First-principles data

- Si<sub>2</sub>CGe in No. 115, under an applied pressure of 10 GPa: r2SCAN a 3.362 Å, length of lattice vector c 4.971 Å, density 4.161 g/cc, avg. NN distance r<sub>NN</sub> 2.022 Å, shortest bond length from Si to its first coordination sphere 1.943 Å, first-shell Si bond distance (max.) 1.943 Å
- strontium magnesium oxide (SrMg<sub>2</sub>O<sub>3</sub>) in No. 71: r2SCAN a 3.359 Å, cell length b 4.133 Å, length of lattice vector c 10.54 Å, density 4.182 g/cc, avg. NN distance r<sub>NN</sub> 2.120 Å
- strontium hafnium tin oxide (Sr<sub>2</sub>HfSnO<sub>6</sub>) in No. 12: r2SCAN a 9.943 Å, cell length b 5.755 Å, length of lattice vector c 5.781 Å, density 7.008 g/cc, avg. NN distance r<sub>NN</sub> 2.151 Å, lattice angle β of the conventional cell 125.5 deg
- xenotime-type lutetium phosphate, under an applied pressure of 4 GPa: r2SCAN a 6.731 Å, length of lattice vector c 5.928 Å, density 6.675 g/cc, avg. NN distance r<sub>NN</sub> 1.651 Å, shortest bond length from O to its first coordination sphere 1.535 Å, first-shell O bond distance (max.) 1.535 Å; vs expt.: LuPO4 (I41/amd) at ambient pressure: a = 6.783, c = 5.947 Å (diffraction), density = 6.5 g/cm³ (single crystal, Ce-activated)
- TeSe<sub>2</sub> in No. 12: r2SCAN+D3(BJ) a 6.814 Å, cell length b 3.941 Å, length of lattice vector c 12.54 Å, density 5.723 g/cc, avg. NN distance r<sub>NN</sub> 2.816 Å, average distance d<sub>avg</sub> from Te to the 6 nearest atoms 2.817 Å
- Ir<sub>4</sub>Cu<sub>3</sub> intermetallic in No. 146, under an applied pressure of 10 GPa: r2SCAN a 6.926 Å, length of lattice vector c 6.464 Å, density 17.80 g/cc, avg. NN distance r<sub>NN</sub> 2.588 Å, shortest bond length from Ir to its first coordination sphere 2.602 Å, first-shell Ir bond distance (max.) 2.649 Å
- LiZnP in P63mc: r2SCAN a 3.993 Å, length of lattice vector c 6.490 Å, density 3.829 g/cc, avg. NN distance r<sub>NN</sub> 2.466 Å
- titanium nitride in No. 187: r2SCAN a 2.887 Å, length of lattice vector c 2.708 Å, density 5.257 g/cc, avg. NN distance r<sub>NN</sub> 2.147 Å; vs expt.: TiN (cubic (fcc), Fm-3m): density = 5.4 g/cm³
- Mg2SnSiN4 in I-42m, at 10 GPa: r2SCAN a 4.436 Å, length of lattice vector c 9.288 Å, density 4.569 g/cc, avg. NN distance r<sub>NN</sub> 1.850 Å, shortest bond length from Si to its first coordination sphere 1.742 Å, first-shell Si bond distance (max.) 1.742 Å
- Nb<sub>5</sub>Cu intermetallic in No. 123: r2SCAN a 3.330 Å, length of lattice vector c 9.176 Å, density 8.618 g/cc, avg. NN distance r<sub>NN</sub> 2.789 Å
- ordered Zr<sub>0.5</sub>Ti<sub>0.5</sub>Te<sub>2</sub> in No. 10, (100) plane strained biaxially by -1.2%: r2SCAN+D3(BJ) a 6.652 Å, cell length b 3.840 Å, length of lattice vector c 6.656 Å, density 6.343 g/cc, avg. NN distance r<sub>NN</sub> 2.797 Å, shortest bond length from Te to its first coordination sphere 2.778 Å; vs expt.: Zr0.5Ti0.5Te2 (P2/m): c = 6.55 Å (X-ray diffraction, on the paper's own axes)
- Al2NP in Pmn21, at 12 GPa: r2SCAN a 3.325 Å, cell length b 6.077 Å, length of lattice vector c 5.318 Å, density 3.058 g/cc, avg. NN distance r<sub>NN</sub> 1.971 Å, shortest bond length from Al to its first coordination sphere 1.875 Å
- lutetium tantalate in No. 13, +2.4% [010] uniaxial strain: HSE06 a 4.976 Å, cell length b 5.814 Å, length of lattice vector c 5.214 Å, density 9.259 g/cc, avg. NN distance r<sub>NN</sub> 1.968 Å, shortest bond length from Lu to its first coordination sphere 2.193 Å; vs expt.: LuTaO4 (M'-type fergusonite, P2/a, P2/c): a = 5.237, b = 5.424, c = 5.058 Å (ceramic, P2/a setting, powder XRD, on the paper's own axes); unstrained LuTaO4 (phase not stated): density = 9.75 g/cm³
- potassium tin sulfide (KSnS<sub>3</sub>) in No. 2, (001) plane strained biaxially by -3%: r2SCAN a 6.441 Å, cell length b 6.497 Å, length of lattice vector c 7.796 Å, density 3.112 g/cc, avg. NN distance r<sub>NN</sub> 2.522 Å, shortest bond length from S to its first coordination sphere 2.092 Å
- zirconium molybdate in No. 15: r2SCAN a 11.48 Å, cell length b 7.921 Å, length of lattice vector c 7.480 Å, density 4.748 g/cc, avg. NN distance r<sub>NN</sub> 1.828 Å, lattice angle β of the conventional cell 122.3 deg; vs expt.: a = 11.433, b = 7.935, c = 7.46 Å (single crystal, single-crystal diffraction, on the paper's own axes), density = 4.771 g/cm³ (monoclinic, powder, X-ray density, X-ray diffraction)
- Ag<sub>2</sub>HgSnSTe<sub>3</sub> in No. 8: PBEsol a 8.743 Å, cell length b 8.919 Å, length of lattice vector c 7.570 Å, density 6.500 g/cc, avg. NN distance r<sub>NN</sub> 2.593 Å, lattice angle β of the conventional cell 124.7 deg
- CaTlSeBr in No. 160: r2SCAN+rVV10 a 4.212 Å, length of lattice vector c 24.08 Å, density 5.429 g/cc, avg. NN distance r<sub>NN</sub> 2.962 Å
- Pb<sub>4</sub>SnS<sub>3</sub>Te<sub>2</sub> in No. 44: r2SCAN a 4.347 Å, cell length b 6.236 Å
- SrRhGe3 in I4mm, at 7.5 GPa: r2SCAN a 4.343 Å, length of lattice vector c 9.931 Å, density 7.239 g/cc, avg. NN distance r<sub>NN</sub> 2.560 Å, shortest bond length from Ge to its first coordination sphere 2.377 Å, first-shell Ge bond distance (max.) 2.653 Å
- 1T-niobium diselenide, +1.5% [1-100] uniaxial strain: rVV10 a 3.561 Å, length of lattice vector c 6.300 Å, density 6.074 g/cc, avg. NN distance r<sub>NN</sub> 2.642 Å, shortest bond length from Se to its first coordination sphere 2.642 Å, first-shell Se bond distance (max.) 2.648 Å; vs expt.: unstrained NbSe2 (2H, P63/mmc): density = 6.3 g/cm³; unstrained NbSe2 (CdI2 type, P-3m1): a = 3.53, c = 6.29 Å (listed with 1050 C)
- ordered MgS<sub>0.6</sub>Se<sub>0.4</sub> in No. 8, (001) plane strained biaxially by -1.2%: r2SCAN a 13.39 Å, cell length b 4.035 Å, length of lattice vector c 10.03 Å, density 2.619 g/cc, avg. NN distance r<sub>NN</sub> 2.467 Å, shortest bond length from Mg to its first coordination sphere 2.439 Å
- 3R-TaSe2 in R3m, at 6 GPa: r2SCAN+D3(BJ) a 3.382 Å, length of lattice vector c 18.15 Å, density 9.394 g/cc, avg. NN distance r<sub>NN</sub> 2.563 Å, shortest bond length from Se to its first coordination sphere 2.561 Å, first-shell Se bond distance (max.) 2.567 Å; vs expt.: TaSe2 (3R, R3m) at ambient pressure: a = 3.435 Å, density = 8.6 g/cm³
- ZrIrCoAl in F-43m: r2SCAN a 6.228 Å, density 10.15 g/cc, avg. NN distance r<sub>NN</sub> 2.697 Å
- In<sub>5</sub>As<sub>3</sub>SO<sub>2</sub> in No. 25, -0.8% [100] uniaxial strain: r2SCAN a 3.935 Å, cell length b 12.54 Å, length of lattice vector c 5.842 Å, density 4.973 g/cc, avg. NN distance r<sub>NN</sub> 2.319 Å, shortest bond length from As to its first coordination sphere 2.572 Å
- TiSiC<sub>2</sub> in No. 160, under an applied pressure of 6 GPa: PBEsol a 3.138 Å, length of lattice vector c 15.84 Å, density 3.688 g/cc, avg. NN distance r<sub>NN</sub> 1.909 Å, shortest bond length from Si to its first coordination sphere 1.882 Å, first-shell Si bond distance (max.) 1.899 Å
- ordered Sn<sub>0.5</sub>Ge<sub>0.5</sub> in No. 156, (11-20) plane strained biaxially by +0.75%: r2SCAN a 4.341 Å, length of lattice vector c 14.36 Å, density 5.454 g/cc, avg. NN distance r<sub>NN</sub> 2.616 Å, shortest bond length from Ge to its first coordination sphere 2.490 Å, first-shell Ge bond distance (max.) 2.680 Å
- Ti<sub>2</sub>Sn intermetallic in No. 194: r2SCAN a 4.734 Å, length of lattice vector c 5.624 Å, density 6.525 g/cc, avg. NN distance r<sub>NN</sub> 2.759 Å; vs expt.: a = 4.653, c = 5.7 Å (Ni2In type)
- IrCu2 in C2/m: PBEsol a 8.145 Å, cell length b 3.715 Å, length of lattice vector c 5.153 Å, density 14.26 g/cc, avg. NN distance r<sub>NN</sub> 2.559 Å, lattice angle β of the conventional cell 107.4 deg
- lithium copper bromide (Li<sub>4</sub>CuBr<sub>5</sub>) in No. 160: r2SCAN a 4.098 Å, length of lattice vector c 50.26 Å, density 3.345 g/cc, avg. NN distance r<sub>NN</sub> 2.502 Å
- antifluorite lithium oxide: PBEsol a 4.575 Å, density 2.072 g/cc, avg. NN distance r<sub>NN</sub> 1.981 Å, shortest bond length from O to its first coordination sphere 1.981 Å, first-shell O bond distance (max.) 1.981 Å; vs expt.: a = 4.619 Å (antifluorite), density = 2 g/cm³ (293 K)
- Zr2MoRh in Fm-3m: r2SCAN a 6.588 Å, density 8.859 g/cc, avg. NN distance r<sub>NN</sub> 2.853 Å
- TiPt<sub>2</sub>Cu intermetallic in No. 139: r2SCAN a 3.922 Å, length of lattice vector c 7.402 Å, density 14.63 g/cc, avg. NN distance r<sub>NN</sub> 2.696 Å